compound; symmetry; system; method; remark; result; measured
monoclinic ordered KBr0.8I0.2; C2/m; -; SCAN; doubtful; directionally averaged hole effective mass (harmonic mean) 1.713 m₀; -
orthorhombic-I HfO2; Pbca; +1.5% shear strain between [001] and [010]; AK13; -; directionally averaged hole effective mass (harmonic mean) 2.498 m₀; -
monoclinic C2N2O6S2; C2/c; at a pressure of 1.5 GPa; HSE06+D3(BJ); doubtful; directionally averaged hole effective mass (harmonic mean) 7.538 m₀; -
rhombohedral C4F6; R-3m; at a pressure of 1.5 GPa; rVV10; doubtful; directionally averaged hole effective mass (harmonic mean) 7.533 m₀; -
hexagonal BaAlBO3F2; P63/m; at a pressure of 8 GPa; HSE06; doubtful; directionally averaged hole effective mass (harmonic mean) 4.849 m₀; -
A-type Y2O3; P-3m1; uniaxial strain ∥ [1-100]: -3.6%, transverse dimensions constant; TM; -; directionally averaged hole effective mass (harmonic mean) 0.886 m₀; -
monoclinic Ba2CuAg3O4; C2/m; (001) biaxial strain, ε = -1.2%; PBEsol; -; "directionally averaged hole effective mass (harmonic mean) 0.682 m₀; strain energy E_s 1.677 meV/atom; average in-plane stress (tensile positive) -1.165 GPa"; -
trigonal SiF2O3S2; P3121; -; r2SCAN+D3(BJ); doubtful; directionally averaged hole effective mass (harmonic mean) 4.665 m₀; -
monoclinic Na3Mn2BiO6; C2; -; PBEsol; doubtful; directionally averaged hole effective mass (harmonic mean) 1.833 m₀; -
trigonal HgMg2S2Se; P3m1; -; PBEsol; -; "directionally averaged hole effective mass (harmonic mean) 0.246 m₀; isotropic shear modulus μ (Hill approximation) 15.83 GPa; VRH Young's modulus 43.28 GPa; elastic modulus C11 81.92 GPa; elastic modulus C12 43.94 GPa"; -
CaLa2SiO6; R-3; -; N12; -; directionally averaged hole effective mass (harmonic mean) 1.526 m₀; -
triclinic HgBe2Zn2STe4; P1; -; r2SCAN; -; directionally averaged hole effective mass (harmonic mean) 0.347 m₀; -
C3HClTe3; P21/c; at 6 GPa; r2SCAN+D3(BJ); doubtful; directionally averaged hole effective mass (harmonic mean) 1.397 m₀; -
cubic ordered Zr0.75Ti0.25Se2; P-43m; -; HSE06; doubtful; directionally averaged hole effective mass (harmonic mean) 0.538 m₀; -
cubic MgS2; Pa-3; -; PBEsol; doubtful; directionally averaged hole effective mass (harmonic mean) 0.946 m₀; -
rhombohedral VS2H; R3m; uniaxial strain ∥ [1-100]: +3%, transverse dimensions constant; rVV10; -; "directionally averaged hole effective mass (harmonic mean) 2.644 m₀; strain energy E_s 7.271 meV/atom; uniaxial normal stress (compression negative) 5.490 GPa"; -
triclinic C3Cl6; P-1; -; HSE06+D3(BJ); doubtful; directionally averaged hole effective mass (harmonic mean) 4.180 m₀; -
monoclinic Mg3WN4; C2/m; -; HLE16; -; directionally averaged hole effective mass (harmonic mean) 0.964 m₀; -
FeSi2; Cmce; +3% biaxial strain in the (100) plane; GLLB-SC; -; directionally averaged hole effective mass (harmonic mean) 0.259 m₀; unstrained FeSi2 (Cmce): hole mass = 0.9 m_e (multi-band fit to Udono's measured conductivity)
trigonal InAl2P2As; P3m1; -; r2SCAN; -; directionally averaged hole effective mass (harmonic mean) 0.295 m₀; -
CO2; Pa-3; +1.5% uniaxial strain along [110]; r2SCAN+D3(BJ); doubtful; directionally averaged hole effective mass (harmonic mean) 4.260 m₀; -
Ga2S3; Cm; -; LMBJ; doubtful; directionally averaged hole effective mass (harmonic mean) 1.390 m₀; -
rhombohedral MgGa2GeO6; R3; keeping the MgGa2SnO6 lattice; rSCAN; -; directionally averaged hole effective mass (harmonic mean) 1.972 m₀; -
hexagonal CsY2TlS4; P-6m2; -; SG4; -; "directionally averaged hole effective mass (harmonic mean) 0.680 m₀; isotropic shear modulus μ (Hill approximation) 26.83 GPa; VRH Young's modulus 67.73 GPa; elastic modulus C11 82.21 GPa; elastic modulus C12 29.01 GPa"; -